DFT results

[HSE06] MnVO4 (space group I41md): net moment = 0.67 μB/atom
[r²SCAN] MgZr5 (space group R-3m, No. 166): density = 5.79 g/cm³, energy above competing phases = 50 meV/atom, cohesive energy = 4.98 eV/atom, states at Fermi level = 1.12 per eV per atom
[r²SCAN] U4Se3S5 (space group Pm): energy of formation = -1.74 eV/atom
[HSE06] MnTcO3 (space group R-3, No. 148): energy of formation = -1.75 eV/atom
[PBE] VCrH (space group P4/nmm, No. 129): energy of formation = -0.08 eV/atom
[r²SCAN] BaCo5Ga6 (space group P6/mmm): volume = 16.5 Å³/atom
[r²SCAN] Na5Pu3O12 (space group R-3, No. 148): density = 6.23 g/cm³, energy above competing phases = 15 meV/atom, cohesive energy = 4.88 eV/atom
[HSE06] Pb2CdF6 (space group P-3m1, No. 164): theoretical band gap = 5.02 eV
[r²SCAN] GaTaO4 (gallium tantalate) (space group I41md, No. 109): theoretical least direct gap = 2.94 eV
[r²SCAN] FeB-type hafnium monosilicide: density = 10.14 g/cm³, energy above competing phases = -84 meV/atom, cohesive energy = 6.37 eV/atom, states at Fermi level = 0.19 per eV per atom; vs measured: density 10.28 g/cm³ (X-ray)
[r2SCAN+D4] CdI2-type germanium diiodide (space group P-3m1, No. 164): volume = 36.2 Å³/atom; vs measured: GeI2 (P-6m2): volume 32.94 Å³/atom (diffraction)
[PBE] BaOsPdAs2 (space group I4/mmm, No. 139): density = 8.75 g/cm³, energy above competing phases = 116 meV/atom, cohesive energy = 4.54 eV/atom, states at Fermi level = 0.54 per eV per atom
[r²SCAN] TiOF (titanium(III) oxyfluoride) (space group Pmmn, No. 59) (remark: the magnetic order is undecided): net moment = 0.00 μB/atom
[r2SCAN+U+rVV10] Rb4Mg2FeCl11 (space group Amm2, No. 38): volume = 27.3 Å³/atom
[r2SCAN+rVV10] wurtzite-derived Mg2SbN3: energy of formation = -0.58 eV/atom
[r2SCAN+U+rVV10] Mn2F5 (space group C2/c): volume = 13.1 Å³/atom
[r²SCAN] CaCdF4 (space group P4/mmm): net moment = 0.00 μB/atom
[r2SCAN+rVV10] Cs2NiI4 (space group P4/mmm, No. 123): energy of formation = -1.02 eV/atom
[r²SCAN] Fe2VO5 (space group P-1): net moment = 0.00 μB/atom
[r²SCAN] Pr3Pt3Bi4 (space group I-43d, No. 220) (remark: 4f moments left out): net moment = 0.00 μB/atom
[r2SCAN+U] Bi2FeCrO6 (bismuth iron chromium oxide) (space group Pc, No. 7): density = 8.43 g/cm³, energy above competing phases = 16 meV/atom
[r2SCAN+rVV10] AgCa2YSe4 (space group Cmmm, No. 65): theoretical band gap = 2.06 eV
[r²SCAN] Rb4Au9 (space group R-3m, No. 166): density = 10.32 g/cm³, cohesive energy = 2.86 eV/atom, states at Fermi level = 0.28 per eV per atom
[r²SCAN] La2MnFeSi4 (space group Amm2, No. 38): energy of formation = -0.61 eV/atom